We ran LDA on C1 N1 Nb1 Ta1 (R3m, rhombohedral) (ε_biax = -1.5% in the (11-20) plane) and found that its volume per atom is 10.5 Å³ per atom.

We ran LDA on Al1 Cd2 (I4/mmm, tetragonal) and found that its volume per atom is 19.1 Å³ per atom.

We ran r2SCAN on Li2O (Fm-3m) and found that its volume per atom is 8.0 Å³ per atom. In the lab, it shows a volume of 8.18 Å³/atom (diffraction).

When Cu1 In2 (Fm-3m, cubic) (P = 20 GPa, initial space group I4/mmm) is calculated with PBEsol, the volume per atom is 17.1 Å³ per atom.

When Ir1 Rh1 (P4/mmm, tetragonal) (ε_biax = -2.25% in the (001) plane) is calculated with PET-OMAD-S (machine-learned potential), the volume per atom is 13.4 Å³ per atom.

When Co2 Ni4 Pd1 (R-3m, rhombohedral) (ε_biax = -1.2% in the (0001) plane) is calculated with EAM (force field), the volume per atom is 11.5 Å³ per atom.

We ran PBEsol on O6 Sc1 Sr2 Ta1 (C2/c, monoclinic) and found that its volume per atom is 12.9 Å³ per atom.

We ran PET-MAD-S 1.6 (machine-learned potential) on Ge2 Li1 Rb1 (Imm2, orthorhombic) and found that its volume per atom is 41.3 Å³ per atom.

When Er1 Sc1 (P-6m2, hexagonal) is calculated with PBEsol, the volume per atom is 26.4 Å³ per atom.

When YTiZr2 (P3m1) (-1% biaxial strain in the (0001) plane) is calculated with PET-OMAD-S (machine-learned potential), the volume per atom is 22.4 Å³ per atom.

When scheelite-type zirconium(IV) silicate (ε_biax = -0.5% in the (001) plane) is calculated with SevenNet-0+D3(BJ) (machine-learned potential), the volume per atom is 9.9 Å³ per atom. Experimentally, unstrained ZrSiO4 (I41/a) has a volume of 9.81 Å³/atom (diffraction).

We ran PBEsol on NiAs-type aluminum monophosphide (ε_biax = +0.5% in the (0001) plane) and found that its volume per atom is 16.0 Å³ per atom.

When rock-salt LuTe (Fm-3m) is calculated with PET-OMAD-S (machine-learned potential), the volume per atom is 27.1 Å³ per atom. In the lab, it shows a volume of 26.48 Å³/atom (diffraction).

When SF4 (sulfur(IV) fluoride) (P212121, orthorhombic) is calculated with PBE+D3(BJ), the volume per atom is 15.7 Å³ per atom.

We ran PBE on HfTiO4 (hafnium titanate) (Pc, monoclinic) and found that its volume per atom is 11.0 Å³ per atom.

When Ni5 Zr1 (F-43m, cubic) is calculated with EAM (force field), the volume per atom is 12.2 Å³ per atom.